| Formula | Symmetry | System | Theory | Remark | Result | experimental value |
|---|---|---|---|---|---|---|
| Fe3Ni2(110) | C2/m, no. 12 | 7.5-Å-thick slab | DFT-PBE | - | magnetic moment 1.91 μB/atom | - |
| SnPbSi6 | R3m, no. 160 | neutral Si_{Sn}, 32-atom supercell | revPBE | - | calculated energy separation between the highest filled and lowest empty states 0.000 eV | - |
| berndtite (tin disulfide) | P-3m1, no. 164 | Sb_{Sn}, sublattice concentration 1/9 | HSE06+D3(BJ) | doubtful | calculated largest E_g near the Fermi energy 0.367 eV; total magnetic moment per cell 1 μB | SnS2 (P-3m1): band gap = 2.21 eV (single crystal, grown by chemical vapor transport) |
| In2GaAlN4 | P3m1, no. 156 | neutral In_{Ga}, 32-atom supercell, elemental reference states | DFT-PBE | - | defect formation energy 1.09 eV | - |
| NbP | P-6m2 | (11-20) surface, 9.9 Å film | DFT-PBEsol | - | surface energy 2.63 J/m2 | - |
| wurtzite zinc telluride(10-10) | - | 14.8-Å-thick slab | HSE06@PBE | - | calculated band-gap energy 2.47 eV | ZnTe (P63mc): band gap = 2.3 eV (nanostructure, micro-photoluminescence of single nanowires at room temperature) |
| B3 aluminum arsenide | - | neutral Al_{i}, 32-atom simulation cell, Al-rich chemical potentials | DFT-PBEsol | - | defect formation energy 3.21 eV | - |
| GeSi2N4 | P21/m | - | HSE03 | - | calculated largest E_g near the Fermi energy 5.017 eV; calculated energy separation between the highest filled and lowest empty states 5.017 eV | - |
| Zn3S2Se | Cm, no. 8 | neutral Zn_{i}, biaxial ε_∥ = +1.2% in (11-20) ({110} in cubic indices), 24 atoms/cell | DFT-PBE | - | maximum host-atom displacement 0.213 Å | - |
| Mg4ZnO5 | R-3m, no. 166 | F_{O} (site 3 of 3), F doping level: 6.67% | PBE+D4 | - | calculated largest E_g near the Fermi energy 2.788 eV; calculated energy separation between the highest filled and lowest empty states 0.000 eV | - |
| SnGeO4 | P-421m, no. 113 | Bi_{Sn}, sublattice concentration 1/4 | DFT-PBE | - | calculated largest E_g near the Fermi energy 0.452 eV; calculated energy separation between the highest filled and lowest empty states 0.000 eV | - |
| Au4N3BrCl2 | C2, no. 5 | - | DFT-PBE | - | heat of formation 0.81 eV per atom | - |
| delafossite AgInO2 | R-3m | (11-20) surface, 8.2 Å film | DFT-PBEsol | - | ionization potential 5.07 eV | - |
| β-germanium nitride(0001) | - | 7.7-Å-thick slab | DFT-PBEsol | - | ionization potential 5.98 eV | - |
| YAlO3 | R-3c | (11-20) surface, 10.5 Å film | DFT (LDA) | - | electron affinity 2.89 eV | - |
| NbMo2(010) | Fmmm, no. 69 | 4.5-Å-thick slab | DFT (r2SCAN) | - | N(E) within ~0.2 eV of E_F 0.992 states/eV per atom | - |